{"compound": "CaY4", "space_group": "I4/m", "method": "r2SCAN+SOC", "average volume per atom [Å3/atom]": 34.7}
{"compound": "Ir6Cd3Al2Ga", "space_group": "Cmmm", "method": "LDA", "remark": "doubtful: it includes the strain energy of another functional's geometry", "mixing energy relative to Ir2CdAl and Ir2CdGa in the P4/mmm structure [meV per atom]": 0.323}
{"compound": "ordered VS1.5Te0.5", "space_group": "P3m1", "system": "on the lattice of Ge2S3Te", "method": "rSCAN", "density of states N(E) averaged over approximately E_F ± 0.2 eV [states/eV per atom]": 0.563, "spin polarization ratio near the Fermi energy [%]": 85.42, "largest on-site spin moment [μ_B]": 1.462}
{"compound": "cubic Cu3N", "observed": "volume 13.87 Å³/atom (diffraction)", "method": "PBEsol", "average volume per atom [Å3/atom]": 13.4}
{"compound": "ordered Cs0.75Rb1.25Te", "space_group": "Pm", "method": "r2SCAN", "ΔH_f [eV per atom]": -1.21}
{"compound": "4H-SiC", "system": "-3.6% biaxial strain in the (0001) plane", "observed": "unstrained SiC (3C, F-43m): smallest direct gap 6.0 eV (298 K)", "method": "HSE06", "calculated smallest direct gap [eV]": 4.284}
{"compound": "Sc3CuO6", "space_group": "P-1", "method": "PBEsol", "remark": "doubtful", "ε(0)": 19.7}
{"compound": "NaRhTe2", "space_group": "R-3m", "method": "SCAN", "calculated smallest direct gap [eV]": 0.923}
{"compound": "BaMgInSn2", "space_group": "I-4m2", "method": "SevenNet-0 (machine-learned potential)", "lowest optical phonon frequency at Γ (imaginary shown as negative) [cm⁻¹]": 19.77}
{"compound": "Cd5PbSSe5", "space_group": "R3", "system": "on the lattice of Cd5HgSSe5", "method": "PBEsol", "remark": "doubtful: a control may not isolate what it is meant to, or may not be quite as described", "calculated smallest direct gap [eV]": 1.305}
{"compound": "HOF", "space_group": "P212121", "system": "at 1 GPa", "method": "r2SCAN+D3(BJ)", "calculated smallest direct gap [eV]": 4.278}
{"compound": "Nb2TaMo", "space_group": "Fm-3m", "method": "HSE06", "average volume per atom [Å3/atom]": 17.1}
{"compound": "MgZrZn", "space_group": "P4/nmm", "method": "HISS+SOC", "density of states N(E) averaged over approximately E_F ± 0.2 eV [states/eV per atom]": 0.512}
{"compound": "CaCoCu2O4", "space_group": "P4/mmm", "method": "HSE06", "remark": "doubtful: the cells may be in different spin or electronic states, so their differences needn't come from the stated change", "ΔH_f [eV per atom]": -1.35}
{"compound": "NbWSiC3", "space_group": "P3m1", "method": "HSE06", "remark": "without LO-TO splitting", "highest optical phonon frequency at Γ [cm⁻¹]": 764}
{"compound": "Rb3K3Hg3Te2Se", "space_group": "Imm2", "method": "PBEsol+D3(BJ)", "ΔH_f [eV per atom]": -0.80}
{"compound": "InAl2P3", "space_group": "P3m1", "system": "at 1 GPa", "method": "PBEsol", "calculated VBM–CBM gap [eV]": 1.13}
{"compound": "Zn7Al", "space_group": "Fm-3m", "method": "LAK", "ΔH_f [eV per atom]": 0.05}
{"compound": "KSi", "space_group": "P3m1", "method": "HSE06+D3(BJ)", "remark": "doubtful: it includes the strain energy of another functional's geometry", "ΔH_f [eV per atom]": 0.07}
{"compound": "ZrMoN", "space_group": "P4/nmm", "system": "+0.5% uniaxial strain along [110]", "method": "r2SCAN", "density of states N(E) averaged over approximately E_F ± 0.2 eV [states/eV per atom]": 0.398, "intraband plasma frequency ω_p (isotropic average) [eV]": 4.994, "ρ × λ (directional average) [10⁻¹⁶ Ω m²]": 12.46, "elastic strain energy [meV per atom]": 0.392, "uniaxial stress (tension positive) [GPa]": 2.030}
{"compound": "MoPt2", "space_group": "Immm", "method": "PBEsol+DMFT", "highest long-lived on-site d-electron moment in the paramagnetic (PM) phase [μ_B]": 0.133, "max. instantaneous d moment [μ_B]": 1.787, "quasiparticle mass enhancement factor m*/m_b": 1.080}
{"compound": "ZrMoTe4", "space_group": "Pmmn", "method": "BEEF-vdW", "density of states N(E) averaged over approximately E_F ± 0.4 eV [states/eV per atom]": 0.753}
{"compound": "MgTa2Sn", "space_group": "P4/mmm", "method": "r2SCAN", "ΔH_f [eV per atom]": 0.11}
{"compound": "CdSnS2", "space_group": "P4/mmm", "method": "r2SCAN+rVV10", "average volume per atom [Å3/atom]": 21.9}
{"compound": "ordered Sr0.5Ba0.5F2", "space_group": "R-3m", "method": "HSE06", "calculated VBM–CBM gap [eV]": 8.71}
{"compound": "CaCdCu4O6", "space_group": "Pmm2", "system": "+3% biaxial strain in the (100) plane", "method": "PET-OMAD-S (machine-learned potential)", "remark": "without LO-TO splitting", "highest optical phonon frequency at Γ [cm⁻¹]": 585}
{"compound": "ZnPd2In", "space_group": "P4/mmm", "method": "PBEsol", "crystal density [g/cm³]": 10.55, "average nearest-neighbor distance [angstrom]": 2.747, "lattice parameter a [angstrom]": 4.133, "c lattice constant [angstrom]": 3.620, "Pd-site bond length averaged over the 12 nearest neighbours [angstrom]": 2.806}
{"compound": "Pb2Nb2O7", "space_group": "C2/m", "method": "r2SCAN", "average volume per atom [Å3/atom]": 15.2}
{"compound": "ZrAgAl", "space_group": "Amm2", "method": "LDA", "density of states N(E) averaged over approximately E_F ± 0.4 eV [states/eV per atom]": 0.687}
{"compound": "Sc2PS", "space_group": "P4/mmm", "method": "HSE06", "remark": "doubtful: it includes the strain energy of another functional's geometry", "mixing energy relative to ScS and ScP in the Fm-3m structure [meV per atom]": -69.81}
{"compound": "cubic perovskite BaMoO3", "space_group": "Pm-3m", "method": "TPSS", "average volume per atom [Å3/atom]": 13.3}
{"compound": "Ba2CdH6", "space_group": "Fm-3m", "method": "HSE06", "calculated VBM–CBM gap [eV]": 2.56}